Benchmark for goethite (FeO(OH)) (Pnma)

Density
- calculated, r2SCAN: 4.26 g/cm³
- calculated, r²SCAN+U+rVV10: 4.28 g/cm³
- calculated, r²SCAN+U: 4.23 g/cm³
- calculated, PBE: 4.181 g/cm³
- calculated, r²SCAN+rVV10: 4.32 g/cm³
- measured: 4.26 g/cm³ (α, goethite)
- measured: 4264 kg/m³, or 4.264 g/cm³ (goethite (α))

Formation energy
- calculated, r2SCAN: -1.445 eV/atom
- calculated, PBE: -1.155 eV/atom
- calculated, r²SCAN+rVV10: -1.484 eV/atom
- calculated, r²SCAN+U+rVV10: -1.494 eV/atom
- calculated, r²SCAN+U: -1.488 eV/atom
- measured: -558.98 kJ/mol, or -1.4484 eV/atom (formation enthalpy, goethite, 298 K)
- measured: -559.8 kJ/mol, or -1.45 eV/atom (formation enthalpy, α, 298 K)
- measured: -133.6 kcal/mol, or -1.448 eV/atom (formation enthalpy, α, goethite)
- measured: -559.3 kJ/mol, or -1.449 eV/atom (formation enthalpy, goethite (α), 298 K)

Bulk modulus
- calculated, r2SCAN: 118 GPa
- calculated, r²SCAN+U: 122 GPa
- calculated, r²SCAN+rVV10: 124 GPa
- measured: 140.3 GPa (goethite, 298 K, fitted with K' = 4.6, diamond anvil cell XRD)
- measured: 111 GPa (compression to 24.5 GPa at room temperature)